DFT results

[HSE06@PBE] rock-salt barium oxide in Fm-3m: computed smallest direct gap = 3.633 eV [measured: smallest direct gap = 3.98 eV (NaCl type, single crystal, 2 K, direct gap at X point)]
[DFT (PBEsol)] AlInN2 in R3m, -1% biaxial strain in the (0001) plane: volume = 12.7 Å³ per atom
[HSE06@PBE] beta-silver bismuth selenide, ε_[0001] = +3%, uniaxial: computed band gap = 0.90 eV [measured: unstrained AgBiSe2 (P-3m1): band gap = 0.6 eV (at an unstated temperature)]
[vdW-DF2] W4GaS8 in F-43m, +0.75% (001) biaxial strain (remark: doubtful: the average over energy may be far from the value at the Fermi level itself, and can even change the other way): density of states within about 0.4 eV of the Fermi level = 0.378 states/eV per atom